{"compound": "tetragonal Hf4CN2", "space_group": "I4/mmm", "method": "WC", "density of states within about 0.2 eV of the Fermi energy [states/eV per atom]": 0.471}
{"compound": "tetragonal Pt2Cu5Ni", "space_group": "I4/mmm", "system": "(100) in-plane biaxial strain of -2%", "method": "HSE06", "remark": "doubtful: the average over energy may be far from the value at the Fermi level itself, and can even change the other way", "density of states within about 0.2 eV of the Fermi energy [states/eV per atom]": 0.352}
{"compound": "trigonal BaCaCu2P2", "space_group": "P-3m1", "method": "r2SCAN+D3(BJ)", "density of states within about 0.2 eV of the Fermi energy [states/eV per atom]": 0.151}
{"compound": "tetragonal dicobalt boride", "space_group": "I4/mcm", "method": "MS1", "density of states within about 0.2 eV of the Fermi energy [states/eV per atom]": 0.365, "spin polarization around the Fermi energy [%]": -12.30, "highest spin magnetic moment among all atomic sites [μB]": 1.349, "experimental value": "ordered moment 0.8 μB (tetragonal CuAl2-type, for Co)"}
{"compound": "orthorhombic AuPd3In2", "space_group": "Amm2", "method": "LDA", "density of states within about 0.2 eV of the Fermi energy [states/eV per atom]": 0.317}
{"compound": "rhombohedral Ag3Al", "space_group": "R-3m", "method": "PBEsol", "remark": "doubtful", "density of states within about 0.2 eV of the Fermi energy [states/eV per atom]": 0.252, "average vF [10⁵ m/s]": 9.982}
{"compound": "orthorhombic dicobalt carbide", "space_group": "Pnnm", "system": "-1.2% uniaxial deformation along [100]", "method": "OFR2", "density of states within about 0.2 eV of the Fermi energy [states/eV per atom]": 0.907, "total energy per atom referenced to zero strain [meV/atom]": 0.897, "uniaxial tensile stress (negative in compression) [GPa]": -2.493}
{"compound": "tetragonal TaHfSi2P2", "space_group": "P4mm", "system": "same cell size and shape as TaNbSi2P2", "method": "PBEsol", "density of states within about 0.2 eV of the Fermi energy [states/eV per atom]": 0.202, "direction-averaged ωp [eV]": 4.112, "free-carrier plasma energy in the ab plane [eV]": 4.747, "unscreened plasma frequency along c [eV]": 2.376, "orientation-averaged ρλ product [10⁻¹⁶ Ω m²]": 20.59, "basal-plane ρλ [10⁻¹⁶ Ω m²]": 15.93}